First-principles data

optB86b-vdW predicts that TlLi2Cl3 [Immm, no. 71] has a lowest zone-center optical phonon frequency (negative if imaginary) of 48.70 cm⁻¹.
r2SCAN gives ZnBaO2 [Cmcm, no. 63] (+1% biaxial strain in the (010) plane) an average volume per atom of 15.7 Å^3/atom. Experiment gives unstrained ZnBaO2 (P3121) a volume of 17.00 Å³/atom (diffraction).
PBEsol gives SrO2 [C2/c, no. 15] (at 5 GPa) (remark: without LO-TO splitting) a maximum zone-center phonon frequency (no LO-TO splitting) of 959 cm⁻¹. Experiment gives SrO2 (I4/mmm) at ambient pressure a highest zone-centre phonon of 865 cm⁻¹ (powder, Raman).
r2SCAN predicts that AlGa2Ni2 [P-3m1, no. 164] (+0.5% biaxial strain in the (0001) plane) has a unit-cell parameter a of 4.034 angstrom, a cell parameter along the c axis of 4.828 angstrom, a mass per unit volume of 6.926 g cm⁻³, a ⟨dNN⟩ of 2.411 angstrom, a shortest bond length from Ga to its first coordination sphere of 2.407 angstrom and a longest Ga bond length in the first coordination shell of 2.897 angstrom.
MACE-MPA-0 (machine-learned potential) gives MgBeSbH [P3m1] an elastic stiffness constant C44 of 18.77 GPa, a Poisson's ratio νH in the Hill approximation of 0.334, a vL (polycrystal) of 4.441 km/s, a vt (polycrystal) of 2.215 km/s and an elastic Debye temperature θD of 295.7 K.
HSE06 gives Ca3Al2As4 [C2/c] (-2.4% biaxial strain in the (010) plane) a unit-cell parameter a of 12.69 angstrom, a b-axis lattice constant of 10.25 angstrom, a cell parameter along the c axis of 6.477 angstrom, a mass per unit volume of 3.737 g cm⁻³, a ⟨dNN⟩ of 2.585 angstrom and a shortest bond length from Ca to its first coordination sphere of 2.835 angstrom. As measured, unstrained Ca3Al2As4 (C2/c) has a density of 3.71 g/cm³ (X-ray density, X-ray diffraction).
BEEF-vdW gives Ca2SeH2 [P-3m1, no. 164] a lowest zone-center optical phonon frequency (negative if imaginary) of 135.8 cm⁻¹.
MS-PBEl predicts that Ti4S3O3 [C2, no. 5] (remark: doubtful: it includes the strain energy of another functional's geometry) has a ΔH_mix relative to Ti2O3 (Immm) and Ti2S3 (Immm) of 144.8 meV/atom.
HISS gives ordered Mg0.5Cd0.5SiP2 [I-4, no. 82] (+1.2% biaxial strain in the (001) plane) an average volume per atom of 20.9 Å^3/atom.
r2SCAN predicts that NaO3 [P21, no. 4] (+0.5% uniaxial strain along [001]) has a longest O bond length in the first coordination shell of 1.352 angstrom and an average transverse strain of -0.320 %.
PBEsol gives NiCuMoTi3 [I4/mmm, no. 139] (remark: without LO-TO splitting) a maximum zone-center phonon frequency (no LO-TO splitting) of 292 cm⁻¹.
r2SCAN gives Sn4GaZnRu6 [P6/mmm, no. 191] (remark: doubtful) a B0 of 144 GPa.
r2SCAN+rVV10 predicts that ordered SnZnSe1.5Te0.5 [Cm, no. 8] has a formation energy per atom of -0.47 eV/atom.
r2SCAN gives CuRuZrSc [F-43m, no. 216] (on the lattice of ScZrRuIr) an electron-phonon coupling constant λ of 0.345 and an electron mean free path at 300 K of 6.249 nm.
PET-MAD-S 1.6 (machine-learned potential) predicts that ordered Sr0.5Ca0.5B2C2 [I422, no. 97] has a GH of 95.00 GPa, a Young's modulus (Voigt–Reuss–Hill average) of 231.1 GPa, a highest Gamma-point phonon wavenumber of the calculated cell of 1288 cm⁻¹, a ΔH_mix relative to CaB2C2 (I4/mcm) and SrB2C2 (I4/mcm) of 11.63 meV/atom, a Poisson's ratio νH in the Hill approximation of 0.216 and a vL (polycrystal) of 9.016 km/s.
PBEsol predicts that ZrCaGeO5 [C2/c, no. 15] has a highest Gamma-point phonon wavenumber of the calculated cell of 837.6 cm⁻¹.